Simulation summary

Calculations on Sn5S6 (C2/m) with r²SCAN+rVV10 yield a modulus of rigidity of 22 GPa and a modulus of elasticity in tension of 56 GPa. With G₀W₀@r²SCAN, we obtain for Sr4Nb5O15 (C2/m, monoclinic) a G0W0 band narrowing at the Fermi level (r2SCAN starting point) of 7 %, a r2SCAN+G0W0 occupied QP bandwidth of 0.77 eV and a G_0W_0(r²SCAN) QP spectral weight Z at the Fermi energy of 0.628. With r2SCAN, we obtain for Pu3Al (Pm-3m, cubic) a bulk modulus K of 60 GPa. With r2SCAN, we obtain for DyAgO2 (R-3m, rhombohedral) a formation energy of -2.50 eV/atom. Calculations on double perovskite Sr2MgOsO6 with r2SCAN yield a cell volume per atom of 12.2 Å³/atom. Calculations on SmNi4P2 (P42/mnm, tetragonal) with r2SCAN yield a cell volume per atom of 13.0 Å³/atom. When SmNi4P2 (Pnnm) is measured, the volume is 13.60 Å³/atom (diffraction). Calculations on apatite-type calcium arsenate fluoride with G0W0 with spin-orbit coupling yield a calculated band gap of 7.47 eV. With r²SCAN+rVV10, we obtain for Mg2Ge3O8 (C2/m, monoclinic) a bulk modulus K of 161 GPa. With r²SCAN with the gap of HSE06, with independent particles, we obtain for CaNiPd3O8 (R-3m) an extinction coefficient k of the film at 193 nm of 1.70, a n (film, λ = 193 nm) of 1.97 and a thickness giving an optical density (OD) of 3 at a wavelength of 193 nm of 62 nm. With r2SCAN, we obtain for Mn7(PO4)6 (P-1) a total magnetic moment per atom of 0.00 μB/atom. Calculations on the (10-10) surface of Hf4GaC3 (P63/mmc) with r2SCAN yield a work function of 3.65 eV. With r2SCAN, we obtain for Ta2Nb2C3 (R-3m, rhombohedral) a formation energy of -0.68 eV/atom. With r2SCAN, we obtain for NiTi2O5 (Cmcm) a density of 4.34 g/cm^3, a decomposition energy (negative if stable) of 34 meV atom⁻¹ and a cohesive energy of the solid of 6.29 eV/atom. With r2SCAN, we obtain for Sc5O7 (C2/m, monoclinic) a total magnetic moment per atom of 0.00 μB/atom. With r²SCAN+DMFT at 600 K with a fixed double counting, we obtain for NdFe5Ga7 (Imm2, orthorhombic) (remark: 4f levels left out) a daylight transmittance of a 10 nm film of the metal from dynamical mean-field theory of 20 %, a band gap in the paramagnetic state (DMFT optics) of 0.0 eV, a DMFT optical spectral weight below 0.5 eV relative to band theory of 82 %, a DMFT-calculated linear absorption coefficient for 5000 nm light of 25.0 per μm, a DMFT-calculated reflectivity R at λ = 5000 nm of 81 % and a DMFT solar absorptance of a flat surface of 43.4 %. Calculations on Y3Co2B2N3 (I4/mmm, tetragonal) with r2SCAN yield a formation energy of -1.31 eV/atom. With PBEsol, we obtain for MgNi4As2 (P42/mnm, tetragonal) a cell volume per atom of 13.2 Å³/atom. Calculations on SrCa2O3 (P-3m1) with r²SCAN0 yield a formation energy of -3.10 eV/atom. Calculations on Zn3Zr2O7 (Cmc21, orthorhombic) with HSE06 yield a calculated E_g^dir of 4.50 eV, a density of 5.92 g/cm^3 and a decomposition energy (negative if stable) of 120 meV atom⁻¹. Calculations on the (112) surface of CaWO4 (I41/a) with r²SCAN+rVV10 yield a surface formation energy of 0.85 J/m^2. Calculations on Ba2InO (Cmcm) with rev-vdW-DF2 yield a density of 5.89 g/cm^3, a decomposition energy (negative if stable) of 86 meV atom⁻¹ and a N(E_F) of 0.41 per eV per atom. Calculations on ErAu2In (Fm-3m, cubic) with r2SCAN yield a formation energy of -0.78 eV/atom. Calculations on the (12-31) surface of Ba2Au7In12 (P-6) with r2SCAN yield a surface formation energy of 0.59 J/m^2. With revTPSS, we obtain for YPt3Si (P4mm, tetragonal) a formation energy of -1.05 eV/atom.